Computed values

formula  space group  method  result  expt.
InAl4N5  Cc  HSE06  computed band gap 4.1 eV  Al0.8In0.2N (alloy, P63mc): band gap 4.24 eV (film, along c, 300 K, spectroscopic ellipsometry)
InSi2Sb  P2_1  r²SCAN+rVV10  volume 28 Å³ per atom  -
BiAuSc2O6  Ibca  r²SCAN+rVV10  density 7.36 g/cm³; energy above competing phases 82 meV/atom; cohesive energy 5.47 eV/atom  -
Tl4In2Se5  P21/c  a learned potential, quasi-harmonic to first order, on a structure that the potential relaxed and DFT didn't  mean linear thermal expansion at 300 K by a learned potential 25.8 10⁻⁶/K; mean Grüneisen parameter at 300 K by a learned potential 1.52; thermal pressure coefficient at 300 K by a learned potential 2.19 MPa/K  -
Ni3SnO5  P-31m  r²SCAN+U+rVV10  largest atomic moment 1.67 μB; magnetisation 0.00 T; lead of parallel spins over the best other order -56 meV per magnetic atom  -
SbF3  Ama2  r2SCAN  bulk modulus 18 GPa  -
BeSnN2  Pna2_1  r²SCAN+rVV10  volume 11 Å³ per atom  -
Cd3BeTe4  I-42m  HSE06  computed least direct gap 1.99 eV; density 5.64 g/cm³; energy above competing phases 23 meV/atom  -
B13O6S9  P3  r²SCAN+rVV10  density 2.45 g/cm³; energy above competing phases 39 meV/atom; cohesive energy 5.72 eV/atom  -
NiCoScF7  P2_1/c  r²SCAN+U  volume 12 Å³ per atom  -
Ni2NbSi  P6_3/mmc  r2SCAN  volume 13 Å³ per atom  -
AlNbO4  Pbcn  r2SCAN  magnetic moment 0.0 μB per atom  -